With DFT (LDA), we obtain for intermetallic Pt2Ni3CoAl6 [#38] (remark: doubtful: it includes the strain energy of another functional's geometry) a formation energy of -0.79 eV/atom.
Calculations on C40 NbSi2 [P6422] with DFT (r2SCAN) yield a formation energy of -0.54 eV/atom. As measured, it has a formation enthalpy of -161.1 kJ/mol (powder, 298 K, direct synthesis calorimetry).
With DFT-PBEsol, we obtain for Mg4GeTeSe4 [#87] a formation energy of -0.96 eV/atom.
Calculations on C6H14Fe2N4O4S2 [#2] with r2SCAN+rVV10 yield a formation energy of -0.23 eV/atom.
Calculations on barium manganese iron oxide (Ba3Mn2FeO9) [#156] with DFT-PBEsol yield a formation energy of -2.12 eV/atom.
Calculations on Sn3Ge3Pb2 [R3m] with DFT (r2SCAN) yield a formation energy of 0.12 eV/atom.
With DFT-PBEsol, we obtain for TiZnBi [I4/mmm] a formation energy of -0.20 eV/atom.
Calculations on intermetallic CoAu3 [#221] with DFT (r2SCAN) (remark: not the ground state) yield a formation energy of 0.11 eV/atom.
Calculations on strontium hafnium platinum oxide (Sr2HfPtO6) [#225] with DFT (r2SCAN) yield a formation energy of -2.75 eV/atom.
With hybrid DFT (HSE06), we obtain for Sr3Al3Ge2NbO14 [#150] a formation energy of -2.85 eV/atom.
Calculations on SrCuSn [P63/mmc] with vdW-DF3-opt1 yield a formation energy of -0.43 eV/atom.
With DFT (r2SCAN), we obtain for CaGeTe2O8 [R-3m] a formation energy of -1.29 eV/atom.
With hybrid DFT (HSE06), we obtain for barium manganese zinc fluoride (BaMnZnF6) [#149] a formation energy of -3.17 eV/atom.
Calculations on magnesium zinc carbide (MgZnC) [#215] with vdW-DF3-opt1 yield a formation energy of 0.37 eV/atom.
With DFT (r2SCAN), we obtain for PbGeSi3 [#44] a formation energy of 0.22 eV/atom.
Calculations on HfTa4SSe9 [#160] with r2SCAN+rVV10 yield a formation energy of -1.03 eV/atom.